Simulation summary

| Compound | Space group | Case | lab value | Method | Remark | Result |
|---|---|---|---|---|---|---|
| K$_2$CdCl$_4$ | C2/m | - | - | PBEsol | - | conduction-band effective mass 0.42 m₀ |
| Ca$_2$BiSbO$_6$ | R-3 | - | - | LDA | - | calculated lowest direct bandgap 3.107 eV |
| Pb3Si2O7 | R-3c | - | - | HSE06 | - | calculated lowest direct bandgap 3.512 eV |
| La$_4$Ag$_2$PbGa | R-3m | - | - | PET-OMat-S (machine-learned potential) | - | elastic stiffness constant C$_{44}$ 13.85 GPa; Voigt-Reuss-Hill Poisson ratio ν$_{VRH}$ 0.351; polycrystalline longitudinal elastic wave velocity v$_l$ 3.027 km/s; isotropic aggregate V$_S$ 1.451 km/s; Debye temperature from elastic wave velocities 157.9 K |
| cesium silver bismuth bromide double perovskite | - | +1% biaxial strain in the (111) plane | unstrained Cs2AgBiBr6 (Fm-3m): highest zone-centre phonon 175 cm⁻¹ (single crystal, Raman spectroscopy at 532 nm) | PBEsol | without LO-TO splitting | maximum zone-center phonon frequency (no LO-TO splitting) 172 cm^-1 |
| BiVF$_6$ | R-3 | - | - | TASK | - | calculated band gap 0.78 eV |
| La$_2$PtNi$_3$ | R-3m | - | - | HSE06 | - | V/N 17.3 Å3/atom |
| BaAg$_2$O$_2$ | I4$_1$/amd | - | - | LDA | - | calculated band gap 1.76 eV |
| MoRuAl | P-6m2 | - | - | PBEsol | - | V/N 14.4 Å3/atom |
| HfMgTi2P2 | I4mm | - | - | HSEsol | - | calculated band gap 0.00 eV |
| Ag$_2$S (silver sulfide) | C2/m | on the lattice of In2S | - | PBEsol | - | density of states within about 0.2 eV of the Fermi energy 0.167 states/eV per atom |
| C$_2$H$_7$ClN$_4$O$_5$ | P2$_1$/c | - | - | LDA | - | V/N 8.6 Å3/atom |